First-principles data

According to r²SCAN, TiAl3-type InPd₃ (I4/mmm) has an E_f of -0.50 eV/atom.
At the r²SCAN level, orthorhombic Al₃Zr₂ (Cmmm) (remark: the magnetic order is undecided) shows a largest local moment of 0.12 μ_B, a saturation magnetisation μ_0M_s of 0.05 T, an absolute DOS spin polarization at EF of 15 % and a min(E_non-FM) − EFM of 2.6 meV per magnetic atom.
At the r²SCAN level, the (11-20) surface of TmCuAl (P-62m) shows a surface formation energy of 1.57 J/m^2.
At the r²SCAN level, monoclinic Ac₅O₁₂Pt₂ (C2/m) shows a V/N of 16.8 Å3/atom.
According to PBEsol+U+V, BaNd2CoO5 (Immm) (element: Co) has an average linear-response Hubbard U of 7.55 eV, a metal–ligand Hubbard ⟨V⟩ (LR) of 0.70 eV and a PBEsol+U+V d-orbital weight at the VBM of 17 %.
At the r2SCAN+rVV10 level, triclinic As₁₆MoSb₁₆Sn₁₅Zn₁₆ (P1) shows a shear elastic modulus of 30 GPa and a Young's modulus of elasticity of 77 GPa.
According to G0W0@r2SCAN (with r2SCAN's spin-orbit coupling added), Ga2Te3 (Cc) has a calculated Eg^dir (G0W0+SOC) of 1.61 eV and a lowest direct bandgap relative to the fundamental bandgap (one-shot GW with spin-orbit interaction) of 0.17 eV.
At the r²SCAN level, tetragonal MgRu₄Sn₃ (I4/mmm) shows an E_f of -0.15 eV/atom.
When AsGa (F-43m) is measured, the formation enthalpy is -17 kcal/mol (298 K). At the r²SCAN level, AsGa shows an E_f of -0.45 eV/atom.
According to r²SCAN, orthorhombic As₂CaPd₅ (Immm) has a shear elastic modulus of 32 GPa and a Young's modulus of elasticity of 89 GPa.
At the r²SCAN level, Zr2Fe3Ge (P63/mmc) shows a density ρ of 7.76 g/cc, a signed distance to the hull of all other phases (positive above) of 39 meV/atom, a crystal binding energy relative to isolated atoms of 5.26 eV/atom and a D(EF) of 0.45 per eV per atom.
Measurements on Ba2BiO6Sb (R-3) find a volume of 15.66 Å³/atom (diffraction). According to r²SCAN, rhombohedral Ba₂BiO₆Sb (R3̄) has a V/N of 15.7 Å3/atom.
At the HSEsol level, triclinic Cd₈Mg₃PbTe₁₂ (P1) shows a calculated band gap including spin-orbit coupling of 1.24 eV, a density ρ of 5.41 g/cc and a signed distance to the hull of all other phases (positive above) of 38 meV/atom.
According to r2SCAN+rVV10, the (100) facet of tetragonal Ac₄PbTe₃ (I4/mmm) has a work function of 2.74 eV.
According to r²SCAN, Ni3Ir (I4/mmm) has an area-weighted mean surface energy from the Wulff construction of 2.26 J/m^2, a degree of flatness of the equilibrium particle shape of 1, an elongation of the Wulff shape of 1.02, a sphericity Ψ of the equilibrium particle shape of 0.92 and a formation energy at a particle size of 5 nm of 0.227 eV/atom.
At the r²SCAN level, the (221) facet of orthorhombic Au₂BaPd₃ (Cmmm) shows a work function of 3.75 eV.
At the r²SCAN level, the (116) surface of NdCo2Ge2 (I4/mmm) shows a surface formation energy of 1.37 J/m^2.
At the r²SCAN level, interstitial C in AlTaO4 (C2/m) (remark: with one O atom pushed out of its site) shows a single-atom carbon binding energy in the host of -4.76 eV and a relaxation volume of one C interstitial of 7.0 Å³.
At the r2SCAN, from the Fermi surface level, tetragonal Al₆FeGa₂ (I4/mmm) shows a ⟨ħω_p⟩ of 6.21 eV.
At the r²SCAN level, the (0001) surface of CaAlSiH (P3m1) shows a surface formation energy of 0.78 J/m^2.
At the r²SCAN level, a Br interstitial defect in tetragonal EuIn₅Ni (P4/mmm) (remark: with the framework broken) shows a single-atom bromine binding energy in the host of -0.96 eV.
At the HSE level, Gd3Y5O12 (P1) shows a calculated energy gap of 5.40 eV.
According to r2SCAN+rVV10, the (100) facet of cubic O₄Sc₂Zn (Fd3̄m) has an ionisation energy I at the semilocal level of 5.95 eV and an electron affinity χ from a semilocal functional of 2.30 eV.
According to r²SCAN, a neutral Y vacancy in Y2Co17 (R-3m) (Y-rich) has an energy of formation of 4.18 eV.